Calculated properties

formula; symmetry; system; experimental value; functional; cell volume per atom [A^3/atom]
Ba₄Cd; P-1; -; -; HSE; 55.1
ZrTaNb₂N₄; P3m1; -; -; HSE; 10.8
Rb₅AgO₂Te; P4/mmm; -; -; mBEEF; 35.2
SrZn₂O₃; Immm; -; -; MACE-MPA-0 (machine-learned potential); 12.9
Ba₂Ta₂O₇; Imma; -; -; GGA-PBEsol; 14.6
RbKS₅; Cm; -; -; PET-OMat-S (machine-learned potential); 34.0
NiBiIn₄; P4/mmm; -; -; GGA-PBEsol; 24.8
SrO₂; Immm; under uniaxial strain of -1% in the [100] direction; unstrained SrO2 (I4/mmm): volume 13.76 Å³/atom (diffraction); GGA-PBEsol; 15.0
In2Se; P-3m1; -; -; r²SCAN; 27.4
AgBF₄; Cmcm; -; AgBF4 (Pnma): volume 12.09 Å³/atom (diffraction); GGA-PBEsol; 13.5
ordered Al₀.₂₅Ga₀.₇₅Se; C2; -; -; GGA-PBEsol; 23.5
CoAgTe₄; P2/m; at 0.5 GPa; -; HISS; 25.4